Computed values

| compound | symmetry | system | theory | remark | result | expt. |
|---|---|---|---|---|---|---|
| InSe | - | isolated sheet, uniaxial Δa/a0 = +2%, with a the shortest lattice vector | LDA (VWN) | - | mh* (harmonic average over directions) 0.672 m0 | - |
| Au3In4Sn2 | P-3m1 | P-3m1 configuration, 67% heteroatomic pairs | TPSS | - | E_form -0.16 eV/atom | - |
| LuPb2AsO6 | P4/mmm | - | GGA-PBEsol | - | E_form -1.64 eV/atom | - |
| Ti3Nb3Al2C4 | P-3m1 | +2% biaxial strain parallel to (0001) | GGA-PBEsol | - | perpendicular strain ε⊥ along the (0001) normal -1.556 % | - |
| La3FeAl2O9 | P4/mmm | under uniaxial strain of +1.5% in the [001] direction | GGA-PBE | - | a 3.801 Å; lattice constant c 11.70 Å; mass per unit volume 6.590 g cm⁻³; mean nearest-neighbour distance 2.064 Å; shortest O–X distance (X in the first shell) 1.900 Å; maximum first-shell O–neighbour separation r_max 1.994 Å | - |
| NbWS2Se2 | P3m1 | - | DFT-LDA | - | density of states within about 0.2 eV of the Fermi energy 0.469 states/eV per atom | - |
| PbSi2CGe2 | P3m1 | - | r²SCAN | doubtful: it includes the strain energy of another functional's geometry | E_form 0.37 eV/atom | - |
| FePtPdNi | Pmmm | +3% biaxial strain parallel to (001) | EAM (force field) | - | energy relative to the unstrained structure 10.24 meV per atom; average in-plane stress (tensile positive) 3.874 GPa | - |
| Nb4CN3 | Pm-3m | - | GGA-PBEsol | - | E_form -1.06 eV/atom | - |
| AgAlMn2O6 | P4/mmm | - | GGA-PBE | - | mass per unit volume 5.455 g cm⁻³; mean nearest-neighbour distance 1.994 Å; a 3.742 Å; lattice constant c 7.407 Å; average distance from the Mn site to its 6 nearest neighbors 1.889 Å | - |
| WMo3C4 | P6_3/mmc | -2.4% biaxial strain parallel to (0001) | DFT-LDA | - | density of states within about 0.4 eV of the Fermi energy 0.296 states/eV per atom; energy relative to the unstrained structure 28.03 meV per atom; average in-plane stress (tensile positive) -19.61 GPa | - |
| Sc2In | P6_3/mmc | -2.4% biaxial strain parallel to (10-10) | r²SCAN | - | calculated bandgap energy 0.00 eV | - |
| ZrSe3 | - | isolated sheet, biaxially strained in plane by -0.8% | optB86b-vdW | - | energy relative to the unstrained structure 1.295 meV per atom; average in-plane stress σ2D (+ tensile, − compressive) -0.969 N/m | - |
| ScGe2InTe5 | P3m1 | - | rVV10 | - | V/N 30.3 A^3/atom | - |
| HfZr2GeO8 | I-4 | -0.5% biaxial strain parallel to (001) | HSE06@PBE | - | calculated bandgap energy 6.28 eV | - |
| Ga2AsSb | Pmm2 | -2.4% biaxial strain in the (100) plane | PBEsol+D3(BJ) | doubtful: the gap is so narrow that the bands may be crossed or inverted | calculated direct gap Eg,dir 0.021 eV | unstrained GaAs0.5Sb0.5 (alloy, F-43m): band gap 0.81 eV |
| Sb4SeS | Pc | - | r²SCAN | - | density of states within about 0.4 eV of the Fermi energy 0.451 states/eV per atom | - |
| WMoN2 | P-3m1 | - | PET-OMat-S (machine-learned potential) | - | B0 351 GPa | - |
| MnTe | P63/mmc | - | WC | - | magnetic moment per atom 0.00 μB/atom | - |
| La2LuAlO6 | C2/m | - | r²SCAN | - | mh* (harmonic average over directions) 1.381 m0 | - |
| B1 CsBr | - | - | WC | - | Voigt–Reuss–Hill shear modulus 6.59 GPa; Hill Young's modulus EH 17.06 GPa; ΔE relative to the CsCl-type structure 1.05 meV per atom; Poisson's ratio (Hill) 0.295; polycrystalline longitudinal sound velocity 2.435 km s⁻¹ | CsBr (CsCl structure, Pm-3m): longitudinal speed of sound 2.464 km/s (polycrystal, derived from elastic constants and density, VRH average); CsBr (CsCl type, Pm-3m): Poisson's ratio 0.263 (single crystal, 286 K, Hill average of single-crystal constants, ultrasonic pulse); CsBr (Pm-3m): Young's modulus 22 GPa; CsBr (cubic, Pm-3m): shear modulus 8.8 GPa (polycrystal, 293 K) |
| MoFeB8 | C2/m | - | GGA-PBE | - | mass per unit volume 4.968 g cm⁻³; mean nearest-neighbour distance 1.808 Å; a 7.361 Å; lattice constant b 3.006 Å; lattice constant c 7.277 Å; β (conventional cell) 98.43 degrees | - |
| Ti2HfCN2 | I4/mmm | under uniaxial strain of -1.5% in the [001] direction | r²SCAN | - | a 3.133 Å; lattice constant c 12.80 Å; mass per unit volume 8.310 g cm⁻³; mean nearest-neighbour distance 2.089 Å; shortest Ti–X distance (X in the first shell) 2.045 Å; maximum first-shell Ti–neighbour separation r_max 2.215 Å | - |
| TlBiCr2O6 | Pmm2 | - | PET-OMat-S (machine-learned potential) | - | B0 64 GPa | - |
| NaFeZn3F9 | P-6c2 | - | PBE+U | - | a 6.211 Å; lattice constant c 12.29 Å | - |
| BiSbO4 | Cmmm | -0.8% biaxial strain parallel to (001) | MACE-MPA-0 (machine-learned potential) | - | V/N 14.6 A^3/atom | unstrained BiSbO4 (C2/c): volume 12.86 Å³/atom (293 K, diffraction) |
| Fe13Mn3 | P4/mmm | +1.5% biaxial strain parallel to (001) | GGA-PBEsol | - | density of states within about 0.4 eV of the Fermi energy 1.119 states/eV per atom; spin polarisation near the Fermi level 41.54 %; maximum local spin moment 2.236 Bohr magnetons; energy relative to the unstrained structure 4.460 meV per atom; average in-plane stress (tensile positive) 4.546 GPa | - |
| lonsdaleite (C) | - | - | HSE | - | calculated direct gap Eg,dir 6.349 eV | C (diamond, Fd-3m): smallest direct gap 7.3 eV (298 K) |
| zinc-blende GaAs | - | (001)-plane biaxial strain: -2.4%, cell clamped out of plane | Tersoff (force field) | without LO-TO splitting | highest optical phonon frequency at Γ 375 cm-1 | unstrained GaAs (F-43m): highest zone-centre phonon 267.5 cm⁻¹ (zone-centre TO phonon) |
| TaWMo2N4 | P3m1 | - | GGA-PBEsol | - | E_form -0.70 eV/atom | - |
| P3-type NaCoO2 | - | - | GGA-PBE | - | V/N 9.9 A^3/atom | - |
| VO2 | I4_1/a | at the lattice parameters of NbO2 | GGA-PBE | doubtful | maximum local spin moment 0.808 Bohr magnetons | - |